Calculated properties

Experiment gives unstrained Te (P3221) a highest zone-centre phonon of 141 cm⁻¹ (Raman at room temperature). With PBEsol, we obtain for trigonal Te (space group P3121) (-0.75% uniaxial strain along [11-20]) (remark: without LO-TO splitting) a highest optical phonon frequency at Γ of 125 cm-1.